Simulation summary

GGA-PBEsol gives HfTi3Si4 (Pm) (+2.4% uniaxial strain along [001]) a volume of 15 Å³/atom.
GGA-PBEsol gives Mn3Fe3Sn2 (P-6m2) (+0.5% biaxial strain in the (0001) plane) a volume of 13 Å³/atom.
GGA-PBE gives MoW (Cmmm) a volume of 16 Å³/atom.
PBE+U gives Sr2MnBiO6 (Fm-3m) a volume of 14 Å³/atom.
rev-vdW-DF2 predicts that AlBNAs (R3m) (at 1 GPa) has a volume of 13 Å³/atom.
PET-MAD-S 1.6+D3(BJ) (machine-learned potential) gives Sb2Se2Te (R3m) (+3% biaxial strain in the (0001) plane) a volume of 30 Å³/atom. Measurements on unstrained Sb2Se2Te (R3m) find a volume of 28.79 Å³/atom (diffraction).
SevenNet-0 (machine-learned potential) gives Pb2SnTi3O9 (P-3m1) a volume of 12 Å³/atom.
SCAN predicts that SiGe (Pmma) (at 1.5 GPa) has a volume of 21 Å³/atom.
GGA-PBE predicts that Cr3MoN2 (Imm2) has a volume of 10 Å³/atom.
GGA-PBEsol predicts that FeNiH4 (Cmmm) has a volume of 6 Å³/atom.
PET-OMat-S (machine-learned potential) gives rutile TiO2 (+1.2% biaxial strain in the (001) plane) a volume of 11 Å³/atom. When unstrained TiO2 (P42/mnm) is measured, the volume is 10.39 Å³/atom (diffraction).
GGA-PBE predicts that ZnAl2P2I2 (P1) has a volume of 29 Å³/atom.